DFT results

RuSF2 [R-3m] | r2SCAN+rVV10 | volume per atom 14 Å^3/atom
BaFe2GeSe6 [P-1] | r²SCAN | volume per atom 28 Å^3/atom
gallium monoxide (GaO) [Pbca], no spin | r²SCAN | volume per atom 14 Å^3/atom
FeGaAl2 [P4_2/mnm] | r²SCAN | volume per atom 15 Å^3/atom
Ta7BiP [Pmmn] | r2SCAN+rVV10 | volume per atom 19 Å^3/atom
InTiWN2 [Cmcm] | r²SCAN | volume per atom 14 Å^3/atom
YSbSe [P4/nmm] | r²SCAN | volume per atom 25 Å^3/atom
delafossite copper indium oxide [R-3m] | r²SCAN | volume per atom 14 Å^3/atom [measured: volume 13.60 Å³/atom (diffraction)]
Cd2Zn3Se5 [I-4m2] | r²SCAN | volume per atom 25 Å^3/atom
KOsBeH7 [P6_3mc] | r²SCAN | volume per atom 11 Å^3/atom
lithium tetrachloroaluminate (LiAlCl4) [P2_1/c] | PBE0 | volume per atom 30 Å^3/atom
BaFeN2 [Cmce] | r²SCAN | volume per atom 16 Å^3/atom